Computed values

compound  space group  system  experimental value  method  V/N [Å³ per atom]
ordered Sc0.4In0.2Al0.4N  R3m  R3m configuration, 25% heteroatomic pairs  -  PBEsol  10.3
RbO4Cl  F-43m  +1.2% isotropic strain within the (001) plane  unstrained RbO4Cl (F-43m): volume = 18.65 Å³/atom (diffraction)  PBE  20.3
HfZr  P-6m2  -  -  PBE  22.9
RuW  P-6m2  -  -  MACE-MPA-0 (machine-learned potential)  15.1
ilmenite-type MnSnO3  R-3  pressure: 5 GPa  MnSnO3 (R-3) at ambient pressure: volume = 12.02 Å³/atom (diffraction)  PBEsol  11.6
Al2YbGdO6  P-3m1  -  -  PBEsol  11.6
VLiNaO2  Pm  -  -  PET-OMat-S (machine-learned potential)  13.1
CdPbRb2Cl6  P4/mmm  pressure: 1.5 GPa  -  PBE  32.3